Simulation summary

Calculations on BaSrPd2Al4 (Amm2) with BEEF-vdW yield an average volume per atom of 23.9 Å³ per atom.

With r²SCAN, we obtain for Hf4N2AsTe (P-6m2) an average volume per atom of 16.1 Å³ per atom.

With r²SCAN, we obtain for KMgSb (P4/nmm) an average volume per atom of 32.0 Å³ per atom. When KMgSb (P4/nmm) is measured, the volume is 31.65 Å³/atom (diffraction).

Calculations on CaMgTe2 (P-4m2) with PET-OMat-S (machine-learned potential) yield an average volume per atom of 39.5 Å³ per atom.

Calculations on CdSnPSb (I2_12_12_1) with PET-OMAD-S (machine-learned potential) yield an average volume per atom of 29.2 Å³ per atom.

With PBEsol0, we obtain for K6O2S (P-31m) an average volume per atom of 29.7 Å³ per atom.

Calculations on GeIn2Te4 (R3m) with r2SCAN+rVV10+SOC yield an average volume per atom of 30.0 Å³ per atom.

Calculations on YCoSi (P4/nmm) with r²SCAN yield an average volume per atom of 17.3 Å³ per atom.

Calculations on MgPb3Sn2Te6 (C2/m) with r²SCAN yield an average volume per atom of 32.7 Å³ per atom.

Calculations on ordered WSi0.5Ge1.5 (C2) with GGA-PBEsol yield an average volume per atom of 14.5 Å³ per atom.

Calculations on In4NAs3 (Amm2) with r²SCAN yield an average volume per atom of 24.8 Å³ per atom.

With GGA-PBEsol, we obtain for CaNiGeSi2 (I4mm) an average volume per atom of 16.4 Å³ per atom.

Calculations on Al2B4N5As (R3) with N12 yield an average volume per atom of 8.8 Å³ per atom.

Calculations on Ca3MgO (Pm-3m) with GGA-PBEsol yield an average volume per atom of 23.8 Å³ per atom.

With LDA, we obtain for MgHgC4N4S4 (I-4) (remark: doubtful: it relaxed to a cell whose proportions differ from the given one's by over 8%) an average volume per atom of 17.4 Å³ per atom.

With GGA-PBEsol, we obtain for LaCeIr2Ga6 (Amm2) (-1% biaxial strain in the (001) plane) an average volume per atom of 18.8 Å³ per atom.